Simulation summary

formula  space group  system  method  remark  highest-frequency Γ mode without LO–TO splitting [1/cm]  expt.
CdSc₂InN  P4/mmm, No. 123  -  MACE-MPA-0 (machine-learned potential)  without LO-TO splitting  311  -
CaIn2SnO6  R3  -0.75% biaxial strain in the (10-10) plane  DFT (r2SCAN)  without LO-TO splitting  624  -
3R-MoSe₂  -  uniaxial strain ∥ [11̄00]: +0.5%  HSE06+D3  without LO-TO splitting  370  MoSe2 (2H, P63/mmc): highest zone-centre phonon = 353 cm⁻¹ (few layers, film, 2 layers, 300 K, confocal Raman)
LiAsF₆  Fm3̄m, No. 225  -  DFT (PBEsol)  without LO-TO splitting  671  LiAsF6 (R-3): highest zone-centre phonon = 712 cm⁻¹ (powder, infrared absorption)
CdHg₂ZnTeS₃  Amm2, No. 38  -  GAM  without LO-TO splitting  257  -
rock salt PbSe  -  -3.6% strain along the [111] axis, no transverse cell relaxation  N12  without LO-TO splitting  52  unstrained PbSe (NaCl type, Fm-3m): zone-centre TO phonon = 44 cm⁻¹ (77 K)
LaAgNiZn  R3m  -  HSE12s  without LO-TO splitting  174  -
Cd₂Hg₃STe₄  Cm, No. 8  -2.4% strain along the [010] axis, no transverse cell relaxation  DFT (PBEsol)  without LO-TO splitting  265  -
TiAgCu2  Fm-3m  -  PET-OMAD-S (machine-learned potential)  without LO-TO splitting  243  -
WO₃  P4̄2₁m, No. 113  +1.5% equibiaxial strain in (001)  DFT (PBEsol)  without LO-TO splitting  1025  -
Ta₂VFeCo₂  C2/m, No. 12  -  hybrid DFT (HSE06)  without LO-TO splitting  365  -
Ba₃Lu₂O₇  I4/mmm, No. 139  +2% equibiaxial strain in (110), other strain components zero  DFT (PBEsol)  without LO-TO splitting  510  -
Al2B3P5  Imm2  -  DFT (PBEsol)  without LO-TO splitting  732  -
BaNiO₂  Cmcm, No. 63  +3.6% [001]/[010] shear strain  DFT (PBEsol)  without LO-TO splitting  597  -
ZrSiC₂  P6₃mc, No. 186  -  PET-OMat-S (machine-learned potential)  without LO-TO splitting  809  -
Ga₃N₂Sb  Cm, No. 8  -  DFT (PBEsol)  without LO-TO splitting  717  -
GeSe  R-3m  -  r2SCAN+rVV10  without LO-TO splitting  258  GeSe (gamma, hexagonal layered, P63mc): highest zone-centre phonon = 269 cm⁻¹ (Raman spectroscopy)
Sr₆SnGeNF  F4̄3m, No. 216  -  DFT (r2SCAN)  without LO-TO splitting  396  -
LaSr₂Ca₃  P4/mmm, No. 123  -  PET-MAD-S 1.6 (machine-learned potential)  without LO-TO splitting  147  -
Cu2HgPbS4  I-42m  at 3 GPa  DFT (r2SCAN)  without LO-TO splitting  315  -
CSe₂  R3̄c, No. 167  -  rVV10  without LO-TO splitting  1263  -
Al₂RuCu  Fm3̄m, No. 225  keeping the Ti₂RuCu lattice  DFT (PBEsol)  without LO-TO splitting  283  -
Ti₅Re₃  P4/mmm, No. 123  -  DFT (PBEsol)  without LO-TO splitting  330  -
zinc-blende MnN  F-43m  -  DFT (PBEsol)  without LO-TO splitting  515  -